Calculated properties

## Co2LuLaSi2 in Imma, orthorhombic
PBEsol+SOC results
calculated electronic band gap: 0.00 eV

## Al5PSb4 in I-4, -2.4% biaxial strain in the (001) plane
DD-PBE0 results
calculated electronic band gap: 1.42 eV

## Zn3CdTe2S2 in Amm2, orthorhombic
HSE06 results
calculated electronic band gap: 1.48 eV

## MnInCu2Se4 in I-42m, tetragonal
PBEsol results
calculated electronic band gap: 0.00 eV

## Sc2InGaO6 in P-3m1, -3% uniaxial strain along [0001]
WC results
calculated electronic band gap: 2.09 eV

## SiGe2 in Pnnm, orthorhombic
HSE06 results
calculated electronic band gap: 0.00 eV

## Ga4V2Hf in I4/mmm, tetragonal
HSE06 results
calculated electronic band gap: 0.00 eV
observed: band gap 0 eV (a metal, no gap)

## magnesium orthogermanate (Mg2GeO4) in Fd-3m, cubic, uniaxial strain ∥ [001]: +3%
vdW-DF2 results
calculated electronic band gap: 2.57 eV
observed: Mg2GeO4 (spinel, Fd-3m): optical gap 5.1 eV (film, spectroscopic ellipsometry)

## Mg3IrGa3Ge2 in P-62m
HSE06 results
calculated electronic band gap: 0.00 eV

## GeSnS3Te in P3m1, -1% biaxial strain in the (0001) plane
HSE06+D3(BJ) results
calculated electronic band gap: 0.00 eV

## Pb3SeTe2 in Immm, orthorhombic
LC-ωPBE results
calculated electronic band gap: 4.28 eV

## Sr2SiF8 in C2/m, monoclinic, +3% [001] uniaxial strain, lateral dimensions fixed
r2SCANh results
calculated electronic band gap: 8.50 eV